First-principles data

VASP (PBEsol) predicts that a crystal of WS₂ with tantalum doping of 10^20.7 per cm³, thermally annealed at 425 °C following 800 °C growth at anion share 0.7 under hydrogen at 10^−3.5 bar (remark: hydrogen from H2 or its compound with the anion, whichever gives it the lower chemical potential; an upper limit) has a log10 of the compensating charge density in e/cm³ of 12. DFT (r2SCAN) predicts that tetragonal TlBi(PO₄)₂ (I-4) has a magnetic moment of 0.00 Bohr magnetons per atom. r2SCAN+rVV10 gives triclinic ordered W₀.₅Mo₀.₅O₃ (P-1) a magnetic moment of 0.00 Bohr magnetons per atom. a Pourbaix diagram (r2SCAN, with tabulated energies of ions and oxides) predicts that tetragonal SmCu₂Si₂ (I4/mmm) (pH: 7) has an energy above the Pourbaix hull at pH = 7 and E = 0 V of 2.19 eV/atom, a fraction of non-O, non-H atoms dissolved or released as gas at pH 7 and 0 V of 60 % and a Pilling–Bedworth ratio for the O-containing solids formed at pH 7 and 0 V of 0.0. DFT (r2SCAN) gives trigonal KAlMo₂O₈ (P-3m1) an average volume per atom of 15.6 Å³ per atom. DFT (r2SCAN) gives the (001) surface of marcasite-type OsP₂ a surface formation energy of 2.06 J m-2. Our DFT code (PBE, five facets) gives ScOs (B₂) with the Os-richness parameter set to 0 a Φ_avg of 2.84 eV and a mean surface stress ⟨f⟩ of -0.195 N/m. DFT (r2SCAN) predicts that NaCuZnS2 (P3m1) has a ΔHf of -0.86 eV/atom.